Computed values

Crystal & Space group & System & Method & Remark & Computed VBM–CBM gap [eV] & experiment \\
\hline
antifluorite K2ReCl6 & Fm-3m & - & HSE06@PBE & not the ground state & 2.75 & - \\
N3 Ti2 Zr1 & #164 & - & LAK & - & 0.00 & - \\
O3-NaRhO2 & R-3m & -3% biaxial strain in the (0001) plane & HSE06@PBE & - & 3.21 & unstrained NaRhO2 (R-3m): band gap 1.8 eV (298 K, UV-vis diffuse reflectance) \\
Ga2 In1 O6 Sc1 & #146 & (0001) plane strained biaxially by -1.5% & r²SCAN & - & 3.59 & - \\